Crystal	Space group	Theory	Remark	Result	measured
chromium disulfide	P2/c, #13	PBE	-	maximum local magnetic moment 1.80 μ_B; μ_0M_s 0.00 T; ferromagnetic stabilization energy relative to the lowest competing magnetic order -73 meV per magnetic atom	-
Cu2ScF7	I4/mmm, #139	r2SCAN	-	maximum local magnetic moment 0.73 μ_B; μ_0M_s 0.00 T; ferromagnetic stabilization energy relative to the lowest competing magnetic order -22 meV per magnetic atom	-
U2IrC2	I4/mmm, #139	r2SCAN	-	maximum local magnetic moment 1.15 μ_B; μ_0M_s 0.40 T; spin polarization ratio at the Fermi energy (absolute value) 64 %; ferromagnetic stabilization energy relative to the lowest competing magnetic order 25 meV per magnetic atom	-
NaCuMn2O6	P6_3/mcm, #193	r2SCAN+rVV10	the magnetic order is undecided	maximum local magnetic moment 2.53 μ_B; μ_0M_s 0.00 T; ferromagnetic stabilization energy relative to the lowest competing magnetic order -81 meV per magnetic atom	-
FeGa3S6	P1, #1	r2SCAN	-	maximum local magnetic moment 3.55 μ_B; μ_0M_s 0.00 T; ferromagnetic stabilization energy relative to the lowest competing magnetic order -34 meV per magnetic atom	-
EuNi4Au	F-43m	r2SCAN	-	maximum local magnetic moment 6.55 μ_B; μ_0M_s 0.62 T; spin polarization ratio at the Fermi energy (absolute value) 87 %	-
LiMn6Sn6	P6/mmm, #191	r2SCAN	-	maximum local magnetic moment 3.75 μ_B; μ_0M_s 0.00 T; spin polarization ratio at the Fermi energy (absolute value) 0.0 %; ferromagnetic stabilization energy relative to the lowest competing magnetic order -9 meV per magnetic atom	-
nickel(II) chromate	Cmcm, #63	HSE06	-	maximum local magnetic moment 1.70 μ_B; μ_0M_s 0.00 T; ferromagnetic stabilization energy relative to the lowest competing magnetic order -5 meV per magnetic atom	-
Tl2InCrF6	Fm-3m, #225	r2SCAN+U	-	maximum local magnetic moment 2.43 μ_B; μ_0M_s 0.00 T; ferromagnetic stabilization energy relative to the lowest competing magnetic order -2 meV per magnetic atom	-
LiCrPO4	Fdd2, #43	r2SCAN+U+rVV10	-	maximum local magnetic moment 3.06 μ_B; μ_0M_s 0.00 T; ferromagnetic stabilization energy relative to the lowest competing magnetic order -3 meV per magnetic atom	-
MnF	I4/mmm	r2SCAN+U	-	maximum local magnetic moment 4.32 μ_B; μ_0M_s 0.00 T; ferromagnetic stabilization energy relative to the lowest competing magnetic order -137 meV per magnetic atom	-
MgMnFeOsO6	R3, #146	r2SCAN	-	maximum local magnetic moment 3.93 μ_B; μ_0M_s 0.33 T; ferromagnetic stabilization energy relative to the lowest competing magnetic order -33 meV per magnetic atom	-
UAuSn	P-6m2	r2SCAN	-	maximum local magnetic moment 2.81 μ_B; μ_0M_s 0.00 T; spin polarization ratio at the Fermi energy (absolute value) 0.0 %; ferromagnetic stabilization energy relative to the lowest competing magnetic order -24 meV per magnetic atom	UAuSn (alloy, P63/mmc): ordered moment = 1.1 μB (for U, neutron powder diffraction)
diaspore-type Fe(OH)F	-	r2SCAN	-	maximum local magnetic moment 3.40 μ_B; μ_0M_s 0.00 T; ferromagnetic stabilization energy relative to the lowest competing magnetic order -12 meV per magnetic atom	-
Cr4Ti4N7	P4/mmm, #123	r2SCAN	-	maximum local magnetic moment 2.46 μ_B; μ_0M_s 0.00 T; spin polarization ratio at the Fermi energy (absolute value) 0.0 %; ferromagnetic stabilization energy relative to the lowest competing magnetic order -74 meV per magnetic atom	-
AlMoO2(OH)2	Fdd2	r2SCAN	-	maximum local magnetic moment 1.61 μ_B; μ_0M_s 0.00 T; ferromagnetic stabilization energy relative to the lowest competing magnetic order -63 meV per magnetic atom	-
KCrF4	P-62m, #189	r2SCAN	-	maximum local magnetic moment 2.32 μ_B; μ_0M_s 0.00 T; ferromagnetic stabilization energy relative to the lowest competing magnetic order -21 meV per magnetic atom	-
AgNi(SeO4)2	P-1, #2	r2SCAN	-	maximum local magnetic moment 1.60 μ_B; μ_0M_s 0.07 T; ferromagnetic stabilization energy relative to the lowest competing magnetic order 14 meV per magnetic atom	-
Fe3Sb	P6_3/mmc, #194	PBE	-	maximum local magnetic moment 2.50 μ_B; μ_0M_s 1.53 T; spin polarization ratio at the Fermi energy (absolute value) 11 %; ferromagnetic stabilization energy relative to the lowest competing magnetic order 26 meV per magnetic atom	-
Ti2NbPt	Ama2	r2SCAN	-	maximum local magnetic moment 0.37 μ_B; μ_0M_s 0.00 T; spin polarization ratio at the Fermi energy (absolute value) 0.0 %; ferromagnetic stabilization energy relative to the lowest competing magnetic order -4 meV per magnetic atom	-
TiFe2Zn	I4/mmm, #139	r2SCAN	-	maximum local magnetic moment 2.57 μ_B; μ_0M_s 0.84 T; spin polarization ratio at the Fermi energy (absolute value) 64 %; ferromagnetic stabilization energy relative to the lowest competing magnetic order 90.8 meV per magnetic atom	-
FeBe4Ga	F-43m, #216	r2SCAN	-	maximum local magnetic moment 1.88 μ_B; μ_0M_s 0.00 T; spin polarization ratio at the Fermi energy (absolute value) 0.0 %; ferromagnetic stabilization energy relative to the lowest competing magnetic order -156 meV per magnetic atom	-
YUAs2	R-3m	r2SCAN	-	maximum local magnetic moment 2.38 μ_B; μ_0M_s 0.00 T; spin polarization ratio at the Fermi energy (absolute value) 0.0 %; ferromagnetic stabilization energy relative to the lowest competing magnetic order -13 meV per magnetic atom	-
ZrRu3B2	P6/mmm	r2SCAN	the magnetic order is undecided	maximum local magnetic moment 0.15 μ_B; μ_0M_s 0.00 T; spin polarization ratio at the Fermi energy (absolute value) 0.0 %; ferromagnetic stabilization energy relative to the lowest competing magnetic order -0.4 meV per magnetic atom	-
LiVPO4	Cmcm, #63	PBE+U	-	maximum local magnetic moment 2.26 μ_B; μ_0M_s 0.00 T; ferromagnetic stabilization energy relative to the lowest competing magnetic order -75 meV per magnetic atom	-
MgNiMn2O6	R3, #146	PBE	-	maximum local magnetic moment 2.37 μ_B; μ_0M_s 0.48 T; ferromagnetic stabilization energy relative to the lowest competing magnetic order -130 meV per magnetic atom	-
Ti4MoAl5	P4/m	r2SCAN	-	maximum local magnetic moment 0.23 μ_B; μ_0M_s 0.03 T; spin polarization ratio at the Fermi energy (absolute value) 5 %; ferromagnetic stabilization energy relative to the lowest competing magnetic order 0.0 meV per magnetic atom	-
KCu2F7	Immm, #71	r2SCAN	-	maximum local magnetic moment 1.12 μ_B; μ_0M_s 0.00 T; ferromagnetic stabilization energy relative to the lowest competing magnetic order -192 meV per magnetic atom	-
Na3Ca2WO6	C2/m	r2SCAN+U	-	maximum local magnetic moment 0.44 μ_B; μ_0M_s 0.00 T; ferromagnetic stabilization energy relative to the lowest competing magnetic order -2 meV per magnetic atom	-
Na4Li6Cr5F24	P-4, #81	r2SCAN+U	the magnetic order is undecided	maximum local magnetic moment 3.10 μ_B; μ_0M_s 0.44 T; ferromagnetic stabilization energy relative to the lowest competing magnetic order 0.0 meV per magnetic atom	-
Sc3Sn	Pm-3m, #221	PBE	-	maximum local magnetic moment 0.49 μ_B; μ_0M_s 0.26 T; spin polarization ratio at the Fermi energy (absolute value) 24 %; ferromagnetic stabilization energy relative to the lowest competing magnetic order 21 meV per magnetic atom	-
BaCu2Fe2S5	Imma, #74	r2SCAN	-	maximum local magnetic moment 2.94 μ_B; μ_0M_s 0.00 T; spin polarization ratio at the Fermi energy (absolute value) 0.0 %; ferromagnetic stabilization energy relative to the lowest competing magnetic order -343 meV per magnetic atom	-